[PBE] InGaN2 (space group Pmc21), (010) surface, 11.8 Å film: ionization potential (IP) = 5.08 eV
[PBEsol] In3PAs2 (space group P3m1, No. 156), (11-20)-oriented surface, film 8.5 angstroms in thickness: surface energy = 0.57 J/m^2
[LDA] AlBNP (space group P-6m2), neutral B-on-P antisite, 48-atom cell: calculated energy of the lowest unoccupied state relative to the highest occupied state = 0.000 eV
[LDA] AlNbO4 (space group Cmmm), F substituting for O (next to 1 Al and 2 Nb), 1 in 16: net spin magnetic moment per cell = 0.969 μB, largest local magnetic moment (spin contribution) = 0.152 μB
[LDA] Ta2Si (space group I4/mcm, No. 140), (101)-oriented surface, film 9.8 angstroms in thickness: electronic density of states near the Fermi level (within about 0.2 eV) = 0.844 states/eV per atom
[HSE06] MgZnTe2 (space group P3m1, No. 156): calculated largest spacing between adjacent energy levels near the Fermi level = 2.339 eV, calculated energy of the lowest unoccupied state relative to the highest occupied state = 2.339 eV
[HSE06] InGaSeTe (space group P3m1, No. 156), phosphorus atom occupying a tellurium lattice site (next to 3 In), x_P = 25% (remark: doubtful): net spin magnetic moment per cell = 0.125 μB, largest local magnetic moment (spin contribution) = 0.066 μB
[PBE] Ga3P2Sb (space group Imm2, No. 44): formation energy per atom = -0.29 eV per atom
[revPBE] GaAlO3 (space group Cm, No. 8): average volume per atom = 10.5 Å³/atom
[LDA] PbFCl (space group P63/mmc, No. 194), (11-20)-oriented surface, film 4.3 angstroms in thickness: calculated bandgap = 3.88 eV [measured: bulk PbFCl (P4/nmm): band gap 5.2 eV (single crystal, reflection spectroscopy)]
[r2SCAN] lautite (CuAsS) (space group Pnma), P substituting for S, 1 in 8: lattice constant a = 11.33 angstrom, b lattice parameter = 3.774 angstrom, c = 5.404 angstrom, average distance from the dopant site to its 4 nearest neighbors = 2.244 angstrom, ΔV_atom/V_atom = -0.058 %
[MACE-MPA-0 (machine-learned potential)] Sc2AlInO6 (space group Cm, No. 8): average volume per atom = 12.5 Å³/atom
[PBEsol] LaYTa2O8 (space group C2): calculated bandgap = 3.91 eV
[PBE0@PBE] monoclinic Ga2S3 (space group Cc), (010) surface, 12.6 Å film: calculated direct gap Eg,dir = 3.834 eV [measured: bulk Ga2S3 (monoclinic, Cc): band gap 3.05 eV (single crystal, 300 K, thermoreflectance)]
[r2SCAN] GaAlSb2 (space group P3m1, No. 156), (11-20)-oriented surface, film 8.8 angstroms in thickness: ionization potential (IP) = 5.14 eV
[PBE+SOC] Pt (space group Fm-3m, No. 225), (001)-oriented surface, film 7.9 angstroms in thickness: E_vac − EF = 5.56 eV [measured: Pt (fcc (A1), Fm-3m): work function 5.3 eV (thermionic)]